| crystal | symmetry | system | measured | theory | result |
|---|---|---|---|---|---|
| AsP | R3m | (11-20) surface, 16.3 Å film | bulk AsP (alloy, Cmce): band gap = 0.23 eV (FTIR absorption) | PBE | calculated bandgap energy 0.0 eV |
| Hg2STe | R3m | (11-20) surface, 4.3 Å film | - | LDA | surface energy γ 0.2 J m-2 |
| BiLiCl4 | #12 | sheet, 1 layer | - | PBE+D3(BJ) | E_f -1.3 eV/atom |
| CuAu-ordered Ga2SbAs | P-4m2 | - | - | LDA | volume per atom 25 Å^3/atom |
| wurtzite GaP(10-10) slab | #186 | 13.3 Å film | GaP (F-43m): ionisation energy = 6.01 eV | HSE06@PBE | VBM depth below vacuum 5.6 eV |
| Hg3Li(0001) slab | #194 | 4.7 Å film | bulk Hg3Li (DO_19, P63/mmc): band gap = 0 eV (a metal, no gap) | rev-vdW-DF2 | calculated bandgap energy 0.0 eV |
| VScSi4(110) slab | #22 | 4.2 Å film | - | PBE | calculated bandgap energy 0.0 eV |
| GeBiSbTe4 | #11 | sheet, 1 layer | - | LDA | electron affinity (EA) 4.4 eV |